Computed values

cubic BaZrO3 (Pm-3m)
functional: DFT (PBEsol)
mean atomic volume: 14.6 Å³ per atom
observed: volume = 14.73 Å³/atom (diffraction)

platinum tetrafluoride (PtF$_{4}$) (Fdd2)
functional: DFT (PBE)
mean atomic volume: 13.7 Å³ per atom
observed: volume = 12.71 Å³/atom (293 K, diffraction)

ScVB2 (Pmn21)
functional: PET-OMAD-S (machine-learned potential)
mean atomic volume: 10.6 Å³ per atom

SnSi3 (P3m1)
functional: DFT (r2SCAN)
mean atomic volume: 23.5 Å³ per atom

ordered Si$_{0.5}$Ge$_{0.5}$ (Pmma)
functional: DFT (PBE)
mean atomic volume: 22.1 Å³ per atom

GdVO4 (I41/amd)
functional: DFT (PBE)
mean atomic volume: 14.1 Å³ per atom
observed: volume = 13.86 Å³/atom (293 K, diffraction)

CoRhFe$_{2}$ (Fm$\bar{3}$m)
functional: MACE-MPA-0 (machine-learned potential)
mean atomic volume: 12.7 Å³ per atom

MoWTaAs$_{3}$ (Pm)
functional: DFT (PBE)
mean atomic volume: 16.9 Å³ per atom